{"compound": "TiRhAg2", "space_group": "I4/mmm", "system": "at 4.5 GPa", "method": "OFR2", "DOS near E_F (about ±0.2 eV) [states/eV per atom]": 0.423, "average v_F [10⁵ m/s]": 3.996}
{"compound": "Zr2VB4", "space_group": "Immm", "method": "DFT-r2SCAN", "DOS near E_F (about ±0.2 eV) [states/eV per atom]": 0.414}
{"compound": "α-tantalum", "system": "-1% uniaxial strain parallel to [001]", "method": "DFT-r2SCAN", "DOS near E_F (about ±0.2 eV) [states/eV per atom]": 1.276, "average v_F [10⁵ m/s]": 6.136, "direction-averaged Drude plasma frequency [eV]": 8.862, "intraband plasma frequency ω_p (E ∥ ab) [eV]": 8.800, "intraband plasma energy for polarisation parallel to the c axis [eV]": 8.983, "direction-averaged ρλ [10⁻¹⁶ Ω m²]": 4.340, "lab value": "unstrained Ta (Im-3m): plasma energy = 7.2 eV (295 K, Drude fit), plasma energy = 6.2 eV"}
{"compound": "WNbRuNi", "space_group": "Pmmm", "method": "WC", "DOS near E_F (about ±0.2 eV) [states/eV per atom]": 0.745, "average v_F [10⁵ m/s]": 4.873}
{"compound": "WC-type ruthenium monoboride", "method": "SG4", "DOS near E_F (about ±0.2 eV) [states/eV per atom]": 0.267, "average v_F [10⁵ m/s]": 6.744}
{"compound": "Pt2Ge", "space_group": "I4/mmm", "system": "on the lattice of Pt2Si", "method": "LAK", "DOS near E_F (about ±0.2 eV) [states/eV per atom]": 0.237, "average v_F [10⁵ m/s]": 11.21}
{"compound": "1T-zirconium ditelluride", "space_group": "P-3m1", "system": "uniaxial [1-100] strain of +4.5%, laterally clamped", "method": "LDA (VWN)", "DOS near E_F (about ±0.2 eV) [states/eV per atom]": 0.300, "average v_F [10⁵ m/s]": 3.708}
{"compound": "trigonal TaNbSi3C5", "space_group": "P3m1", "system": "P = 6 GPa", "method": "DFT (LDA)", "remark": "doubtful: the average over energy may be far from the value at the Fermi level itself, and can even change the other way", "DOS near E_F (about ±0.2 eV) [states/eV per atom]": 0.355}
{"compound": "tetragonal YTa2Ru3", "space_group": "P4/mmm", "method": "HISS", "DOS near E_F (about ±0.2 eV) [states/eV per atom]": 0.589}
{"compound": "orthorhombic CsAs", "space_group": "Cmcm", "method": "DFT-r2SCAN", "remark": "doubtful: the k-mesh, or the interpolation on it, may be too coarse", "DOS near E_F (about ±0.2 eV) [states/eV per atom]": 0.475, "average v_F [10⁵ m/s]": 3.764}
{"compound": "tetragonal LaCoNiP2", "space_group": "I-4m2", "system": "-1% (001) biaxial strain", "method": "HSE12", "remark": "doubtful: it relaxed to a cell whose proportions differ from the given one's by over 8%", "DOS near E_F (about ±0.2 eV) [states/eV per atom]": 0.285, "spin polarization ratio near the Fermi energy [%]": 1.75, "maximum local spin moment [μ_B]": 1.841, "E_strained − E_unstrained [meV per atom]": 1.891, "half-trace of the in-plane stress tensor (compression negative) [GPa]": -1.873}
{"compound": "orthorhombic Cu2SnTe3", "space_group": "Imm2", "system": "P = 4.5 GPa", "method": "SCAN", "DOS near E_F (about ±0.2 eV) [states/eV per atom]": 0.082}
{"compound": "rhombohedral Sr3CuAg2As3", "space_group": "R32", "system": "P = 6 GPa", "method": "DFT-PBEsol", "DOS near E_F (about ±0.2 eV) [states/eV per atom]": 0.193}
{"compound": "trigonal Ga4NP2Sb", "space_group": "P3m1", "system": "+1% uniaxial strain parallel to [1-100]", "method": "TM", "DOS near E_F (about ±0.2 eV) [states/eV per atom]": 0.111}
{"compound": "tetragonal SrCa2Al", "space_group": "P4/mmm", "method": "OFR2", "DOS near E_F (about ±0.2 eV) [states/eV per atom]": 0.881, "average v_F [10⁵ m/s]": 4.141}
{"compound": "TaRh2Zn", "space_group": "I4/mmm", "method": "DFT-r2SCAN", "DOS near E_F (about ±0.2 eV) [states/eV per atom]": 0.294, "average v_F [10⁵ m/s]": 6.685, "direction-averaged Drude plasma frequency [eV]": 4.970, "intraband plasma frequency ω_p (E ∥ ab) [eV]": 2.492, "intraband plasma energy for polarisation parallel to the c axis [eV]": 7.853, "direction-averaged ρλ [10⁻¹⁶ Ω m²]": 14.07}